First-principles data

Ga$_{2}$AlSbAs$_{2}$ (No. 119) by DFT-PBE (remark: doubtful: it includes the strain energy of another functional's geometry) -> ΔE$_{f}$ -0.30 eV/atom
yttrium tantalum oxide (Y$_{3}$TaO$_{7}$) (No. 63) by MACE-MPA-0 (machine-learned potential) -> ΔE$_{f}$ -3.54 eV/atom
BiSbS3 (Cm) by DFT (LDA) (remark: doubtful: it includes the strain energy of another functional's geometry) -> ΔE$_{f}$ -0.35 eV/atom
Hf$_{3}$SSe$_{5}$ (No. 8) by DFT (LDA) (remark: doubtful: it includes the strain energy of another functional's geometry) -> ΔE$_{f}$ -1.38 eV/atom
NaSc3HgSbAs3 (R3m) by PET-OMat-S (machine-learned potential) -> ΔE$_{f}$ -0.46 eV/atom
intermetallic In$_{4}$SnPb$_{3}$ (No. 121) by rev-vdW-DF2 (remark: doubtful: it includes the strain energy of another functional's geometry) -> ΔE$_{f}$ 0.11 eV/atom
Co$_{2}$GeSi (No. 4) by SevenNet-0 (machine-learned potential) -> ΔE$_{f}$ -0.41 eV/atom
gallium aluminum antimonide (Ga$_{4}$AlSb$_{5}$) (No. 160) by DFT-PBEsol -> ΔE$_{f}$ -0.12 eV/atom
HfSn$_{2}$TeS$_{4}$Se, nanosheet by DFT-PBEsol -> ΔE$_{f}$ -0.66 eV/atom
gallium arsenide (No. 194) by DFT-PBE -> ΔE$_{f}$ -0.01 eV/atom [experiment: GaAs (F-43m): formation enthalpy -87.7 kJ/mol (298 K, tin solution calorimetry)]
Pb$_{4}$SnSeTe$_{2}$S$_{2}$ (No. 44) by DFT-PBEsol (remark: doubtful: it includes the strain energy of another functional's geometry) -> ΔE$_{f}$ -0.40 eV/atom
AlB2-type scandium diboride by PET-OMat-S (machine-learned potential) -> ΔE$_{f}$ -0.83 eV/atom [experiment: formation enthalpy -307 kJ/mol (AlB2 type, solution calorimetry)]
ruthenium nickel silicide (RuNiSi$_{2}$) (No. 123) by RPBE (remark: doubtful: it includes the strain energy of another functional's geometry) -> ΔE$_{f}$ -0.39 eV/atom
CaPbZrTiO$_{6}$ (No. 6) by WC -> ΔE$_{f}$ -2.85 eV/atom
tungsten titanium tin sulfide (W$_{2}$TiSnS$_{8}$) (No. 12) by DFT (r2SCAN) -> ΔE$_{f}$ -0.78 eV/atom
Pt6SiGe2 (P-6) by rSCAN (remark: doubtful: it includes the strain energy of another functional's geometry) -> ΔE$_{f}$ -0.44 eV/atom